First-principles data

formula  space group  functional  result  observed
Eu$_3$AuO$_6$  P-1, no. 2  r2SCAN  elastic stiffness C24 -7.8 GPa; elastic stiffness C25 -9.2 GPa; elastic stiffness C26 13.7 GPa; elastic stiffness C34 -3.4 GPa; elastic stiffness C35 -25.3 GPa; elastic stiffness C36 3.0 GPa  -
Ca$_4$Rh$_3$H$_{12}$  Im-3m, no. 229  r2SCAN  electric field gradient V$_{zz}$ at Ca 2.35 ×10²¹ V/m²; η$_Q$(Ca) 0.00; magnitude of C$_Q$(Ca) 2.32 MHz; highest pure quadrupole resonance frequency of calcium 0.497 MHz; electric field gradient V$_{zz}$ at Rh -4.64 ×10²¹ V/m²; η$_Q$(Rh) 0.00  -
cadmium diarsenide (CdAs$_2$)  I4$_1$22, no. 98  r2SCAN+rVV10 shifted to the HSE06 gap  refractive index n (λ → ∞) 3.49; electronic dielectric constant 12.2; refractive index at a wavelength of 589 nm 4.38; long-wavelength birefringence 0.165; birefringence Δn at 589 nm 0.139; threshold energy for direct absorption of 1 per micrometer 1.74 eV  electronic permittivity 10 (high-frequency reflectivity), size of the birefringence 0.36 (at 1300 nm, optically positive, infrared dispersion of the refractive indices)
B19 VPt  -  r2SCAN  magnitude of the spin contribution to the vanadium magnetic moment in the presence of SOC 1.37 Bohr magnetons  -
HgInCl  I4/mmm, no. 139  r2SCAN+rVV10  plasma frequency 2.41 eV; Fermi-surface rms average of v$_F$ 9.52 ×10⁵ m/s; ρ$_{0λ}$ product 86.3 ×10⁻¹⁶ Ω m²; plasma frequency along the direction where it is lowest 0.91 eV; ω$_p$,max 2.88 eV; resistivity–mean free path product along the best axis 62.6 ×10⁻¹⁶ Ω m²  -
SrNi3Zn9  C2/m  r2SCAN  shortest Ni–Zn bond length 2.47 angstrom; shortest Sr–Zn bond length 3.05 angstrom  -
Li$_3$PaZr$_2$Se$_6$  C2/m, no. 12  r2SCAN  Pa 6d contribution to N(E$_F$) in states per eV per Pa atom 0.25; Pa 5f contribution to N(E$_F$) in states per eV per Pa atom 0.90; Zr 4d contribution to N(E$_F$) in states per eV per Zr atom 0.60; Se 4p contribution to N(E$_F$) in states per eV per Se atom 0.041  -
AgZn$_5$Ga$_2$  I4/mmm, no. 139  r2SCAN  volume-normalized absorption cross section of a small nanosphere in water (400–700 nm) 5.1 μm²/μm³; volume-normalized absorption cross section of a small nanosphere in water (700–1350 nm) 1.3 μm²/μm³  -
SrSc$_4$Si$_5$O$_{17}$  P2$_1$/m, no. 11  r2SCAN  electron band mass 4.90 m_0  -
Y$_6$AsTe$_3$Se$_2$  C2/m, no. 12  r2SCAN+rVV10  hyperbolic spectral bandwidth Δ(ħω) 0.59 eV; mean ε2 over 800–2500 nm (interband only, no Drude term) 20  -
CuZnAuF6  C2/c  r2SCAN  elastic stiffness C46 6.5 GPa  -
ZnIn$_3$  Pnma, no. 62  r2SCAN  number of 3d electrons per zinc atom in filled states 10; occupied Zn 3d band center relative to the Fermi level -7.71 eV; number of 5s electrons per indium atom in filled states 1.3; occupied In 5s band center relative to the Fermi level -4.94 eV; number of 5p electrons per indium atom in filled states 2.0; occupied In 5p band center relative to the Fermi level -3.47 eV  -
C$_4$H$_{14}$N$_2$O$_7$S$_2$Zn  P-1, no. 2  r2SCAN+rVV10  cell volume per atom 8.6 Å³ per atom  volume 9.02 Å³/atom (296 K, diffraction)
AgV3O8  P-3m1  r2SCAN  electron effective mass in the ab plane 1.2 m_0; c-axis electron effective mass 3.4 m_0  -
Rb$_4$AsH  C2/c, no. 15  r2SCAN+rVV10  formation energy from the elements -0.32 eV per atom  -
La$_2$NiRuB$_2$N$_2$  P-4m2, no. 115  r2SCAN  DOS at E$_F$ 0.25 per eV per atom  -
SrPdAu$_4$  F-43m, no. 216  r2SCAN  DOS at E$_F$ 0.22 per eV per atom  -
YCoTeO$_6$  P-31c, no. 163  r2SCAN+U  shear modulus of elasticity 84.4 GPa; elastic modulus 217 GPa; Poisson's ratio 0.29; theoretical density 5.79 g/cm3; incompressibility K 167 GPa; universal anisotropy 0.43  -
Cs3VCl6  P21/c  r2SCAN+U+rVV10  formation energy from the elements -2.00 eV per atom  -
Ra$_3$Nb$_2$O$_2$(PO$_4$)$_4$  P-1, no. 2  r2SCAN  mean Ra Bader volume 29.3 Å3; mean Nb Bader volume 9.1 Å3; mean P Bader volume 2.8 Å3; mean O Bader volume 16.7 Å3  -
LaAgSb$_2$  P4/nmm, no. 129  r2SCAN+rVV10  volume-normalized absorption cross section of a small nanosphere in water (400–700 nm) 12 μm²/μm³; volume-normalized absorption cross section of a small nanosphere in water (700–1350 nm) 7.3 μm²/μm³  -
CaZrV$_2$O$_7$  C2, no. 5  r2SCAN+U  formation energy from the elements -3.00 eV per atom  -
KBaI$_2$Br  Cmcm, no. 63  r2SCAN+rVV10  number of 4p electrons per bromine atom in filled states 5.8; centroid of the occupied Br 4p PDOS (E$_{VBM}$ = 0) -1.60 eV  -
CaCoP$_2$O$_7$  P-1, no. 2  r2SCAN+U  T$_N$ 4.4 K; mean-field ordering temperature 6.6 K; θ$_{CW}$ -3.9 K; energy span of the magnon dispersion 1.4 meV; maximum magnon velocity v$_{max}$ 0.63 km/s; minimum spin-wave velocity 0.24 km/s  -
HfCo$_4$Ru  F-43m, no. 216  r2SCAN  ε″ (interband, 3 eV) 23; ε″ (interband, 5 eV) 8.1  -
La3Cu2Si3  Cmcm  r2SCAN  shear modulus of elasticity 37.9 GPa; elastic modulus 97.2 GPa; Poisson's ratio 0.28; theoretical density 5.78 g/cm3; incompressibility K 74.2 GPa; universal anisotropy 0.12  -
Hf$_2$ZrPt$_2$  P4/mbm, no. 127  r2SCAN  ε″ (interband, 3 eV) 8.9; ε″ (interband, 5 eV) 12  -
Y$_2$NiB$_4$O$_{10}$  P2$_1$/c, no. 14  r2SCAN+U shifted to the HSE06 gap  refractive index n (λ → ∞) 1.82; electronic dielectric constant 3.31; refractive index at a wavelength of 589 nm 1.84; long-wavelength birefringence 0.035; birefringence Δn at 589 nm 0.037; Abbe number (ν$_d$) 68  -
BaSrCu$_{10}$  Pmmm, no. 47  r2SCAN  formation energy from the elements 0.00 eV per atom  -
Rh$_6$ZnGa$_5$  Cmmm, no. 65  r2SCAN  Rh 4d contribution to N(E$_F$) in states per eV per Rh atom 0.21; Zn 3d contribution to N(E$_F$) in states per eV per Zn atom 0.006; Ga 4s contribution to N(E$_F$) in states per eV per Ga atom 0.013; Ga 4p contribution to N(E$_F$) in states per eV per Ga atom 0.090  -
C$_{17}$H$_8$Br$_2$F$_4$O$_2$  P-1, no. 2  r2SCAN+rVV10  E(VB) − E(VB−1) 0.13 eV  -
Hf3WFe8  R3m  r2SCAN  magnetic moment on the tungsten atom 0.04 Bohr magnetons  -